Calculated properties

We ran DFT-PBEsol on antiperovskite tetracobalt nitride (-1% uniaxial strain along [001]) and found that its crystallographic density Dx is 8.437 g/cm^3, its ⟨dNN⟩ is 1.979 Å, its distance from nitrogen to the closest atom in its first coordination shell is 1.816 Å, its maximum first-shell bond length around nitrogen is 1.839 Å and its ⟨ε⊥⟩ is 0.249 %.

We ran SCAN+rVV10 on PtSSe in #186 and found that its me* is 0.27 m_e.

We ran evGW0@r²SCAN on SnZnTe2 in P63mc and found that its computed minimum direct band gap is 0.978 eV.

We ran vdW-DF2 on a sheet of ScGeBiTe4 (+0.75% biaxial strain in its plane) and found that its computed minimum direct band gap is 0.837 eV.

When Al3N2Sb in #71 is calculated with SCAN, the near-Fermi-level density of states (DOS, window half-width ≈ 0.2 eV) is 0.206 states/eV per atom.

We ran DFT-PBEsol on Zr2Si5C7 in R3m and found that its me* is 0.30 m_e.

We ran DFT-PBEsol on TiMn2Ga in #225 (on the lattice of TiRu2Ga) (remark: doubtful) and found that its magnetic moment is 0.75 μB/atom.

We ran PET-OMAD-S (machine-learned potential) on thallium arsenic selenide in #160 (+2.25% uniaxial strain along [1-100], other dimensions held) and found that its strain-induced change in total energy is 1.040 meV per atom and its longitudinal stress in uniaxial tension (+) or compression (−) is 0.511 GPa.

We ran DFT-PBEsol on aluminum sulfide in #15 (on the lattice of Al2Se3) and found that its me* is 0.54 m_e.

We ran hybrid DFT (HSE06) on Sc2S2Se in #71 (+4.5% shear strain between [001] and [100]) and found that its ⟨dNN⟩ is 2.559 Å, its distance from selenium to the closest atom in its first coordination shell is 2.645 Å and its maximum first-shell bond length around selenium is 2.754 Å.

When Sc4O3 in #139 is calculated with DFT (r2SCAN), the volume per atom is 12.9 Å^3/atom.

We ran DFT (r2SCAN) on trirutile lithium hexafluorotitanate (+0.8% biaxial strain in the (100) plane) and found that its c is 8.924 Å, its crystallographic density Dx is 3.081 g/cm^3, its ⟨dNN⟩ is 1.904 Å, its distance from fluorine to the closest atom in its first coordination shell is 1.879 Å, its maximum first-shell bond length around fluorine is 2.064 Å and its out-of-plane strain ε⊥ for the (100) orientation is -0.736 %. Experimentally, unstrained Li2TiF6 (P42/mnm) has a = 4.63, c = 8.935 Å (diffraction).

We ran BLYP on Mo2Co in #140 (-1.5% uniaxial strain along [110]) and found that its near-Fermi-level density of states (DOS, window half-width ≈ 0.2 eV) is 1.120 states/eV per atom.

We ran SevenNet-0 (machine-learned potential) on MgCd2HgTe4 in P3m1 (P3m1 order with 30% unlike pairs) and found that its formation energy from the elements is -0.51 eV atom⁻¹.

We ran DFT-PBEsol on NaFeO2 in P2/c and found that its magnetic moment is 0.00 μB/atom. In the lab, NaFeO2 (R-3m) shows a saturation moment per atom of 1.25 μB (in a saturating field, pulsed-field magnetization to 25 T).

We ran DFT (r2SCAN) on InGa2BN4 in #115 and found that its lattice parameter along the a axis is 3.067 Å, its c is 9.167 Å, its crystallographic density Dx is 6.183 g/cm^3 and its ⟨dNN⟩ is 1.872 Å.

We ran HSEsol on Mg3Al2O6 in #160 and found that its me* is 0.37 m_e.

We ran DFT (r2SCAN) on Ruddlesden-Popper Ca3Ti2O7 (at 10 GPa) and found that its lattice parameter along the a axis is 19.18 Å, its b-axis lattice constant is 5.316 Å, its c is 5.339 Å, its crystallographic density Dx is 4.001 g/cm^3, its ⟨dNN⟩ is 2.004 Å and its distance from oxygen to the closest atom in its first coordination shell is 1.908 Å. Experimentally, Ca3Ti2O7 (Cmc21) has a = 19.528 Å (single crystal, 300 K, synchrotron X-ray scattering, on the paper's own axes). Experimentally, Ca3Ti2O7 (Cmc21) at ambient pressure has a density of 3.75 g/cm³ (annealed at 1200 C).

When BaSr2MgTe4 in #10 is calculated with DFT-PBEsol, the crystallographic density Dx is 4.985 g/cm^3, the ⟨dNN⟩ is 3.213 Å, the lattice parameter along the a axis is 8.034 Å, the b-axis lattice constant is 4.632 Å, the c is 8.050 Å and the angle β between the conventional lattice vectors a and c is 109.6 degrees.

We ran DFT (r2SCAN) on NbW in Cmmm and found that its crystallographic density Dx is 13.70 g/cm^3 and its ⟨dNN⟩ is 2.783 Å.

We ran DFT (r2SCAN) on Be2Mg3Se2Te3 in #160 and found that its crystallographic density Dx is 3.975 g/cm^3, its ⟨dNN⟩ is 2.511 Å, its lattice parameter along the a axis is 4.175 Å, its c is 52.44 Å and its average of the 4 shortest interatomic distances from the Mg site is 2.650 Å.

We ran HSE06+D3 on C6F8O4 in #2 and found that its computed minimum direct band gap is 4.566 eV.

We ran hybrid DFT (HSE06) on LaAgGa in #194 (remark: without LO-TO splitting) and found that its highest Γ-point phonon frequency is 168 cm^-1.

We ran MACE-MPA-0 (machine-learned potential) on ordered Ge0.2Sn0.8S1.4Se0.6 in #156 (remark: doubtful: it includes the strain energy of another functional's geometry) and found that its formation energy from the elements is -0.31 eV atom⁻¹.

When GaSb2Se in #160 (+3.6% shear strain between [0001] and [11-20]) is calculated with HSE06+D3(BJ), the near-Fermi-level density of states (DOS, window half-width ≈ 0.2 eV) is 0.305 states/eV per atom and the avg. Fermi velocity vF is 6.627 10⁵ m/s.

When TiGeO4 in Cm is calculated with hybrid DFT (HSE06), the computed minimum direct band gap is 4.523 eV.

When C8H18N2Te4 in #12 (at 0.5 GPa) is calculated with DFT (LDA), the reciprocal of the direction-averaged inverse hole effective mass is 2.401 m_e.

We ran DFT (LDA) on C5H8O3 in #15 (remark: doubtful: it includes the strain energy of another functional's geometry) and found that its formation energy from the elements is -0.58 eV atom⁻¹.

When Cs2PbZn2S4 in #12 is calculated with PET-OMat-S (machine-learned potential), the formation energy from the elements is -0.90 eV atom⁻¹.

When pyrochlore scandium disilicate in #227 (+6.75% shear strain between [001] and [110]) is calculated with DFT (r2SCAN), the strain-induced change in total energy is 19.04 meV per atom and the shear component of the stress tensor is 9.797 GPa.

We ran DFT-PBEsol on HfWO4 in #129 and found that its formation energy from the elements is -2.54 eV atom⁻¹.

We ran hybrid DFT (HSE06) on Sr2AgCuS2F2 in P-4m2 and found that its volume per atom is 18.1 Å^3/atom.